Cd3ZnO4 (R32)
functional: hybrid DFT (HSE06)
calculated band-gap energy: 1.71 eV
experimental value: Cd3ZnO4 (alloy, Fm-3m): optical gap = 2.8 eV

zirconium trisulfide (ZrS3) (P21/m, #11)
functional: r2SCAN+rVV10
calculated E_g (direct): 1.54 eV
experimental value: smallest direct gap = 2.57 eV (ZrSe3 type, single crystal, E perpendicular to b, optical absorption)

HfYB4 (P6/mmm, #191)
functional: DFT (r2SCAN)
mean atomic volume: 10.9 A^3/atom

Ni13Ca4 (R-3m, #166)
functional: DFT (r2SCAN)
ΔE_f: -0.04 eV atom⁻¹